First-principles data

[r2SCAN] V12CrGa3 (space group Pmmm, #47): G-modulus = 79.2 GPa, Young's modulus = 206 GPa, Poisson's ratio (μ) = 0.30, calculated density = 6.78 g cm⁻³, hydrostatic bulk modulus = 172 GPa, AU = 0.14
[r2SCAN] CuAl (space group Pmmn): G-modulus = 76.8 GPa, Young's modulus = 192 GPa, Poisson's ratio (μ) = 0.25, calculated density = 5.70 g cm⁻³, hydrostatic bulk modulus = 126 GPa, AU = 0.09; vs experimental value: CuAl (C2/m): Young's modulus 155 GPa; CuAl (body-centered orthorhombic): density 5.13 g/cm³
[r²SCAN+U] Sr3AgFe2O8 (space group Pmm2): G-modulus = 63.5 GPa, Young's modulus = 164 GPa, Poisson's ratio (μ) = 0.30, calculated density = 5.66 g cm⁻³, hydrostatic bulk modulus = 132 GPa, AU = 0.70
[r2SCAN] Ca2MgAgN (space group P4/mmm, #123): G-modulus = 32.9 GPa, Young's modulus = 83.5 GPa, Poisson's ratio (μ) = 0.27, calculated density = 3.68 g cm⁻³, hydrostatic bulk modulus = 59.4 GPa, AU = 0.16
[r2SCAN] HfPd2Pt5 (space group Fmmm, #69): G-modulus = 80.0 GPa, Young's modulus = 216 GPa, Poisson's ratio (μ) = 0.35, calculated density = 18.2 g cm⁻³, hydrostatic bulk modulus = 235 GPa, AU = 0.45
[r²SCAN+U+rVV10] Fe2O(SO4)2·7H2O (space group P-1): G-modulus = 13.9 GPa, Young's modulus = 35.2 GPa, Poisson's ratio (μ) = 0.27, calculated density = 2.29 g cm⁻³, hydrostatic bulk modulus = 23.0 GPa, AU = 1.8; vs experimental value: density 2.19 g/cm³ (amarantite)
[r2SCAN] LaScGa2Al2 (space group P-3m1): G-modulus = 56.0 GPa, Young's modulus = 136 GPa, Poisson's ratio (μ) = 0.21, calculated density = 5.06 g cm⁻³, hydrostatic bulk modulus = 76.8 GPa, AU = 0.60
[r2SCAN] TaNb6Zn (space group Pm-3): G-modulus = 54.5 GPa, Young's modulus = 148 GPa, Poisson's ratio (μ) = 0.36, calculated density = 9.41 g cm⁻³, hydrostatic bulk modulus = 174 GPa, AU = 0.00
[r2SCAN] Rb2Tl2PdO6 (space group C2/m): G-modulus = 31.6 GPa, Young's modulus = 83.0 GPa, Poisson's ratio (μ) = 0.31, calculated density = 7.00 g cm⁻³, hydrostatic bulk modulus = 69.5 GPa, AU = 1.5
[r2SCAN] Sr3MnN3 (space group P6_3/m, #176): G-modulus = 36.1 GPa, Young's modulus = 90.8 GPa, Poisson's ratio (μ) = 0.26, calculated density = 4.49 g cm⁻³, hydrostatic bulk modulus = 60.8 GPa, AU = 0.10
[r²SCAN+U] MgMn3O(PO4)3 (space group P2_1/m, #11): G-modulus = 49.4 GPa, Young's modulus = 127 GPa, Poisson's ratio (μ) = 0.29, calculated density = 3.66 g cm⁻³, hydrostatic bulk modulus = 89.2 GPa, AU = 1.7
[r2SCAN] Ni4RuAl5 (space group P4/mmm, #123): G-modulus = 94.5 GPa, Young's modulus = 242 GPa, Poisson's ratio (μ) = 0.28, calculated density = 6.46 g cm⁻³, hydrostatic bulk modulus = 183 GPa, AU = 0.82